compound  space group  case  functional  remark  result  measured
CrWCN  #160  -  WC  -  theoretical band gap 0.0 eV  -
MnFePt3Ni3  P-4m2  -  PET-OMat-S (machine-learned potential)  -  volume 13 Å³ per atom  -
PbGeO2  #129  -  LDA  -  volume 16 Å³ per atom  -
PbZrO2Se  #123  -  PBE  doubtful: it includes the strain energy of another functional's geometry  heat of formation -1.9 eV atom⁻¹  -
FeCl2  #12  +1.5% (001) biaxial strain  rev-vdW-DF2  not the ground state  net magnetization 0.0 μB per atom  unstrained FeCl2 (R-3m): saturation moment per atom 1.467 μB (single crystal, in a saturating field, 4.2 K, saturation magnetisation above the metamagnetic transition)
ordered Ta0.5Nb0.5N  #6  ε_[100] = -2%, uniaxial  r²SCAN  -  density of states within about 0.4 eV of the Fermi energy 0.123 states/eV per atom; total energy per atom referenced to zero strain 6.585 meV per atom; σ (uniaxial, tension positive) -8.932 GPa  -
Sn3Si7  I-4m2  -  PET-OMAD-S (machine-learned potential)  -  heat of formation 0.1 eV atom⁻¹  -
orthorhombic PdSn  -  -2% (100) biaxial strain  PET-OMat-S (machine-learned potential)  -  total energy per atom referenced to zero strain 3.078 meV per atom; average in-plane stress (σ_xx + σ_yy)/2 (tensile > 0) -1.342 GPa  -
KI  Pm-3m  -  PBE  -  volume 41 Å³ per atom  KI (Fm-3m): volume 43.78 Å³/atom (diffraction)
YHf2Zr  Pmm2  -  WC  -  heat of formation 0.1 eV atom⁻¹  -
HS  #225  -  r2SCAN+rVV10  -  heat of formation 1.2 eV atom⁻¹  -
Zr4S5SeTe2  P3m1  at 2 GPa  PBE+D3(BJ)  -  density of states within about 0.4 eV of the Fermi energy 0.488 states/eV per atom  -
BiScSe2Te  R3m  -  PBE+D3(BJ)  -  hole effective mass (harmonic mean over directions) 0.986 m₀; Hill-averaged shear modulus G_H 21.26 GPa; Young's modulus (Voigt–Reuss–Hill average) 53.32 GPa; C11 80.06 GPa; C12 24.75 GPa  -
MoAg  #123  +1.2% (001) biaxial strain  PET-OMat-S (machine-learned potential)  -  volume 17 Å³ per atom  -
Hf2ZrGeS8  #160  -  PBEsol  -  heat of formation -1.0 eV atom⁻¹  -
SiO2  #182  +2.4% (0001) biaxial strain  PBE  -  volume 17 Å³ per atom  unstrained SiO2 (P3221): volume 12.56 Å³/atom (298 K, diffraction)
ordered Si0.5Ge2.5N4  #82  +2% (001) biaxial strain  PET-OMAD-S (machine-learned potential)  -  volume 11 Å³ per atom  -
LaPd2  P6/mmm  -1% biaxial strain in the (0001) plane  PBEsol  -  out-of-plane strain ε_⊥ for the (0001) orientation 1.611 %  -
GaSBr  #59  -  vdW-DF-cx  -  volume 22 Å³ per atom  -
Ge2SiN4  #74  sheared by +1.8% between the [001] and [100] axes  PBE  -  theoretical band gap 2.4 eV  -
anti-CdCl2-type Cs2O  #166  +1.2% (0001) biaxial strain  HSE06@PBE  -  theoretical lowest direct bandgap 2.911 eV  unstrained Cs2O (R-3m): smallest direct gap 2.2 eV (powder, 4.2 K, optical absorption)
Ba2SrTi3O9  #8  -1% (001) biaxial strain  rigid-ion Morse (force field)  doubtful  total energy per atom referenced to zero strain 3.046 meV per atom; average in-plane stress (σ_xx + σ_yy)/2 (tensile > 0) -3.952 GPa  -
In2GaSe3  #12  -  LDA  -  volume 24 Å³ per atom  -
Li2AgHF2  #164  +3% (0001) biaxial strain  WC  doubtful  density of states within about 0.2 eV of the Fermi energy 0.062 states/eV per atom  -